formula & space group & system & method & remark & result & measured \\
\hline
HfBi$_{4}$PbSr$_{10}$O$_{24}$ & P$\bar{1}$, no. 2 & Na incorporated on the Sr sublattice & derived from HSE06, and from the study of a defect (r2SCAN, against HSE06's band edges) & - & distance of the dopant's acceptor level from the nearer band edge 1.04 eV & - \\
Au$_{4}$Ti$_{3}$C$_{2}$ & P6$_{3}$/mmc, no. 194 & (0001) surface & DFT (r2SCAN) & - & work function 5.0 eV & - \\
BiIn$_{2}$P & I$\bar{4}$2d, no. 122 & - & r2SCAN+rVV10 & - & volume 31 Å³/atom & - \\
X2-scandium oxyorthosilicate & - & - & DFT (r2SCAN) & - & bulk modulus 134 GPa & - \\
NbCe$_{6}$O$_{12}$ & R$\bar{3}$, no. 148 & - & DFT (r2SCAN) & - & shear modulus 62 GPa; Young's modulus 164 GPa & - \\
GaCoSc$_{2}$ & Fm$\bar{3}$m, no. 225 & (110) surface & DFT (r2SCAN) & on (110), C next to Sc, H to Co and Sc & barrier to splitting gaseous CH4 in r2SCAN 0.17 eV; barrier to splitting adsorbed CH4 in r2SCAN 0.42 eV; transition-state energy for splitting CH4 in r2SCAN 0.17 eV & - \\
Co$_{3}$MnSi$_{6}$ & Immm, no. 71 & - & DFT (r2SCAN) & - & volume 12 Å³/atom & - \\
IrOs$_{2}$P$_{6}$ & Pnnm, no. 58 & H in an interstitial position & DFT (r2SCAN) & - & binding energy of one added H atom -0.54 eV; volume that one added H atom takes up 7.6 Å³; change of the cell's net moment with one H atom added 0.00 μB & - \\
Ti$_{4}$Mg$_{3}$N$_{4}$ & P$\bar{3}$m1, no. 164 & - & DFT (r2SCAN) & - & shear modulus 98 GPa; Young's modulus 239 GPa & - \\
TaTi$_{2}$O$_{2}$N & P$\bar{6}$m2, no. 187 & - & DFT (r2SCAN) & - & net moment 0.0 μB/atom & - \\
Ag$_{6}$Ta$_{12}$N$_{5}$ & C2/m, no. 12 & - & DFT (PBEsol) & - & density 14.27 g/cm³; energy above competing phases 115 meV/atom; states at Fermi level 0.41 per eV per atom & - \\
magnesium aluminate (MgAl$_{2}$O$_{4}$) & Cmcm, no. 63 & - & hybrid DFT (HSE06) & - & computed least direct gap 7.13 eV & - \\
Sc$_{16}$Ni$_{4}$KGe$_{4}$Te$_{16}$ & P$\bar{6}$m2, no. 187 & - & r2SCAN+rVV10 & - & volume 26 Å³/atom & - \\
ZnGe$_{2}$I$_{6}$ & P$\bar{3}$m1, no. 164 & - & DFT (r2SCAN) & - & net moment 0.0 μB/atom & - \\
Ta4AlC3 & P63/mmc & - & DFT (r2SCAN) & - & volume 13 Å³/atom & volume 12.64 Å³/atom (293 K, diffraction) \\
CdNa$_{2}$ & P6$_{3}$/mmc, no. 194 & (0001) surface & r2SCAN+rVV10 & - & work function 3.1 eV & - \\